DFT results

## Pb2SbTaO6 (space group R-3), at 6 GPa
DFT-r2SCAN results
a-axis lattice constant: 5.964 Å
lattice parameter c: 13.63 Å
density: 9.647 g/cc
mean NN distance: 2.118 Å
avg. NN distance at the Pb site (9 neighbors): 2.763 Å

## Be3ZnTe3S (space group #160), Cm-type order, 50% pairs of dissimilar atoms
DFT-HSE06 results
a-axis lattice constant: 7.884 Å
lattice parameter c: 9.644 Å
density: 4.861 g/cc
mean NN distance: 2.309 Å

## ζ-dimanganese nitride
DFT-r2SCAN results
a-axis lattice constant: 4.386 Å
cell parameter along the b axis: 5.617 Å
lattice parameter c: 4.866 Å
density: 6.864 g/cc
mean NN distance: 1.943 Å
observed: Mn2N (phase not stated): density = 6.51 g/cm³ (X-ray)

## NbPt2SSe5 (space group #156)
r2SCAN+D3(BJ) results
a-axis lattice constant: 3.616 Å
lattice parameter c: 17.04 Å
density: 7.835 g/cc
mean NN distance: 2.517 Å
shortest S–neighbor distance in the first coordination shell: 2.414 Å
longest S bond length in the first coordination shell: 2.414 Å

## Sc2BiSbSe6 (space group #8)
HSE06+D3 results
a-axis lattice constant: 19.35 Å
cell parameter along the b axis: 3.955 Å
lattice parameter c: 6.854 Å
density: 5.703 g/cc
mean NN distance: 2.706 Å
cell angle beta (conventional cell): 96.83 deg

## Pd2AgCu2In (space group #187), 8 GPa
DFT-r2SCAN results
a-axis lattice constant: 4.305 Å
lattice parameter c: 5.404 Å
density: 10.77 g/cc
mean NN distance: 2.557 Å
shortest In–neighbor distance in the first coordination shell: 2.485 Å
longest In bond length in the first coordination shell: 2.829 Å

## C4H4N8 (space group #14), 1.5 GPa
HSE06+D3 results
a-axis lattice constant: 7.284 Å
cell parameter along the b axis: 5.163 Å
lattice parameter c: 9.121 Å
density: 1.773 g/cc
mean NN distance: 1.181 Å
shortest H–neighbor distance in the first coordination shell: 1.073 Å
observed: C4H4N8 (P21/c): a = 7.488, b = 5.266 Å (single crystal, 93 K, single-crystal X-ray diffraction, on the paper's own axes)

## Ag6CdGa (space group P4/mmm)
DFT-r2SCAN results
a-axis lattice constant: 4.109 Å
lattice parameter c: 8.261 Å
density: 9.875 g/cc
mean NN distance: 2.884 Å

## W2FeB2 (space group #127), uniaxial strain ∥ [001]: +1.5%
DFT-PBEsol results
a-axis lattice constant: 5.680 Å
lattice parameter c: 3.204 Å
density: 14.30 g/cc
mean NN distance: 2.117 Å
shortest W–neighbor distance in the first coordination shell: 2.308 Å
longest W bond length in the first coordination shell: 2.339 Å
observed: unstrained W2FeB2 (ordered U3Si2 type, high-temperature form, P4/mbm): a = 5.69, c = 3.162 Å (X-ray powder diffraction)

## zinc metasilicate (ZnSiO3) (space group #72), uniaxial strain ∥ [001]: +2%
DFT-r2SCAN results
a-axis lattice constant: 9.336 Å
cell parameter along the b axis: 10.68 Å
lattice parameter c: 5.585 Å
density: 3.376 g/cc
mean NN distance: 1.686 Å
shortest Si–neighbor distance in the first coordination shell: 1.618 Å
observed: unstrained ZnSiO3 (amorphous): density = 3.86 g/cm³ (glass)

## Zr2TiSe3Te3 (space group #156), 1.5 GPa
r2SCAN+D3(BJ) results
a-axis lattice constant: 3.772 Å
lattice parameter c: 18.85 Å
density: 6.077 g/cc
mean NN distance: 2.725 Å
shortest Zr–neighbor distance in the first coordination shell: 2.659 Å
longest Zr bond length in the first coordination shell: 2.885 Å

## CuAg5As2S8 (space group #5), 2 GPa
DFT-HSE06 results
a-axis lattice constant: 8.025 Å
cell parameter along the b axis: 10.62 Å
lattice parameter c: 8.035 Å
density: 4.896 g/cc
mean NN distance: 2.291 Å
shortest As–neighbor distance in the first coordination shell: 2.161 Å

## PdPt4 (space group #12), uniaxial strain ∥ [010]: +1%
DFT-r2SCAN results
a-axis lattice constant: 9.218 Å
cell parameter along the b axis: 2.808 Å
lattice parameter c: 6.791 Å
density: 19.29 g/cc
mean NN distance: 2.758 Å
shortest Pd–neighbor distance in the first coordination shell: 2.765 Å

## nickel monosilicide (NiSi) (space group #59)
DFT-r2SCAN results
a-axis lattice constant: 2.936 Å
cell parameter along the b axis: 3.298 Å
lattice parameter c: 4.669 Å
density: 6.374 g/cc
mean NN distance: 2.334 Å
observed: a = 3.027 Å (powder XRD, on the paper's own axes); NiSi (B31 (MnP type), Pnma): density = 5.86 g/cm³

## Ti3IrNi3Si5 (space group #160), (0001) in-plane biaxial strain of +1%
DFT-r2SCAN results
a-axis lattice constant: 3.933 Å
lattice parameter c: 40.02 Å
density: 6.060 g/cc
mean NN distance: 2.382 Å
shortest Si–neighbor distance in the first coordination shell: 2.323 Å
longest Si bond length in the first coordination shell: 2.989 Å

## CaIr2In2 (space group #139), uniaxial strain ∥ [001]: +2%
DFT-r2SCAN results
a-axis lattice constant: 4.378 Å
lattice parameter c: 11.35 Å
density: 9.985 g/cc
mean NN distance: 2.727 Å
shortest Ir–neighbor distance in the first coordination shell: 2.431 Å
longest Ir bond length in the first coordination shell: 2.725 Å